Calculated properties

According to r2SCAN+U, CuNi2PtO5 [Cmcm] has a volume of 10.8 Å³ per atom.
At the r2SCAN level, Zr2Si (dizirconium silicide) [P-62m] shows a volume of 19.8 Å³ per atom. In the lab, Zr2Si (I4/mcm) shows a volume of 19.29 Å³/atom (diffraction).
According to r2SCAN+rVV10, SnGe2Sb [C2/m] has a volume of 26.0 Å³ per atom.
At the r2SCAN+rVV10 level, alpha-molybdic oxide shows a volume of 12.4 Å³ per atom. When it is measured, the volume is 12.68 Å³/atom (293 K, diffraction).
At the PBEsol level, Ta2OsIr [P4/mmm] shows a volume of 15.7 Å³ per atom.
At the r2SCAN+rVV10 level, GeSbSe4 [C2/c] shows a volume of 29.0 Å³ per atom.
According to r2SCAN, MoIrAl3 [Pnma] has a volume of 14.4 Å³ per atom.
According to r2SCAN, AlZr3N5 [C2/m] has a volume of 12.8 Å³ per atom.
At the r2SCAN+rVV10 level, MoGe [Pnma] (no spin) shows a volume of 16.0 Å³ per atom.
According to HSE06, CsFeO2 [Cmce] has a volume of 20.1 Å³ per atom.
At the PBEsol level, Ti3Mn2H2 [I4/mmm] shows a volume of 10.3 Å³ per atom.
At the r2SCAN level, NbVO5 [P4/n] shows a volume of 13.2 Å³ per atom.
At the r2SCAN+U level, CeMnInCl6 [P4_2nm] shows a volume of 30.5 Å³ per atom.
According to r2SCAN, Sr3Fe2CoZn3As6 [Pmmn] has a volume of 20.7 Å³ per atom.
According to r2SCAN+U, MnSiO3 (manganese metasilicate) [C2/c] has a volume of 11.6 Å³ per atom. In the lab, MnSiO3 (P-1) shows a volume of 11.60 Å³/atom (diffraction).
According to r2SCAN, Ag2SiO5 [P1] has a volume of 16.0 Å³ per atom.
At the r2SCAN+rVV10 level, AgAu5Se3 [C2/c] shows a volume of 21.3 Å³ per atom.
At the r2SCAN level, Zr4Mo3Mn5 [P-6m2] shows a volume of 17.2 Å³ per atom.
According to r2SCAN+rVV10, Sr4Bi6O19 [I23] has a volume of 15.4 Å³ per atom.
According to r2SCAN, Mn5AgGe4 [Pmm2] has a volume of 15.7 Å³ per atom.
At the r2SCAN level, NaHf2O3(BO3) [Pc] shows a volume of 10.8 Å³ per atom.
At the r2SCAN+U+rVV10 level, TiO2 (titania) [Pmmn] shows a volume of 11.0 Å³ per atom. In the lab, TiO2 (P42/mnm) shows a volume of 10.39 Å³/atom (300 K, diffraction).
According to r2SCAN, Pd2HfO5 [Imm2] has a volume of 12.8 Å³ per atom.
At the r2SCAN+rVV10 level, FeBSe3 [Pnma] shows a volume of 34.2 Å³ per atom.
At the r2SCAN level, Ca2Sc2O5 [P2_1/m] shows a volume of 12.3 Å³ per atom.
At the r2SCAN+rVV10 level, ordered InAs0.2P0.8 [I-4] shows a volume of 26.0 Å³ per atom.
According to r2SCAN+U, W3O8 [P2/c] has a volume of 12.2 Å³ per atom.
According to r2SCAN, NiAl3Ge [R3m] has a volume of 16.5 Å³ per atom.
At the r2SCAN level, HfTaW2 [R3m] shows a volume of 18.3 Å³ per atom.
According to r2SCAN, CaAg4O3 [P-1] has a volume of 16.7 Å³ per atom.
According to r2SCAN, C54 titanium digermanide has a volume of 15.8 Å³ per atom. Measurements on it find a volume of 15.97 Å³/atom (diffraction).
According to r2SCAN+rVV10, RuBi3 [Pnma] has a volume of 27.3 Å³ per atom.